Computed values

crystal  space group  system  experiment  method  remark  result
CGaNSc3  No. 164  -  -  mBEEF  -  density of states within about 0.4 eV of the Fermi level 0.523 states/eV per atom
B8Co7Ni  No. 6  neutral boron monovacancy (VB) (site 3 of 8), 32-site supercell  -  r²SCAN  doubtful: the average over energy may be far from the value at the Fermi level itself, and can even change the other way  density of states within about 0.4 eV of the Fermi level 0.536 states/eV per atom
AlSiSrZn2  No. 107  -  -  OFR2  -  density of states within about 0.4 eV of the Fermi level 0.242 states/eV per atom
Mo2Si  No. 140  tantalum substituting for molybdenum (TaMo), substitution level 1/16  -  r²SCAN  -  density of states within about 0.4 eV of the Fermi level 0.680 states/eV per atom
Pd5Pt3  No. 166  -  -  AM05  -  density of states within about 0.4 eV of the Fermi level 1.671 states/eV per atom
MnCo2Ge  Fm-3m  -  ordered moment 3.25 μB (for Mn, XMCD)  r²SCAN+rVV10  -  density of states within about 0.4 eV of the Fermi level 0.385 states/eV per atom; spin polarisation near the Fermi level 57.02 %; largest spin moment on one atom 3.239 μB
C5Si4W  No. 160  niobium substituting for tungsten (NbW), substitution level 1/4  -  optB88-vdW  -  density of states within about 0.4 eV of the Fermi level 0.217 states/eV per atom
CuSb3Sn2  No. 9  germanium substituting for tin (GeSn) (site 2 of 2), substitution level 1/12  -  r²SCAN  -  density of states within about 0.4 eV of the Fermi level 0.125 states/eV per atom
MoSi2-type Ti2Pd  I4/mmm  Ir substituting for Ti, 1 in 18  -  r²SCAN  -  density of states within about 0.4 eV of the Fermi level 0.798 states/eV per atom
C4Hf4Zr  No. 87  phosphorus substituting for carbon (PC), substitution level 1/16  -  r²SCAN  -  density of states within about 0.4 eV of the Fermi level 0.282 states/eV per atom
Al3Co4Ge  No. 47  iron substituting for cobalt (FeCo) (next to 8 Al), substitution level 1/16  -  r²SCAN  doubtful  density of states within about 0.4 eV of the Fermi level 0.360 states/eV per atom; spin polarisation near the Fermi level 41.99 %; net spin moment of the cell 6.094 μB; largest spin moment on one atom 1.083 μB
Na5Li3  Im-3m  -  -  WC  -  density of states within about 0.4 eV of the Fermi level 0.445 states/eV per atom; highest zone-centre vibration of the computed cell 214.0 cm⁻¹; energy of mixing from Na and Li in the Im-3m structure 40.68 meV/atom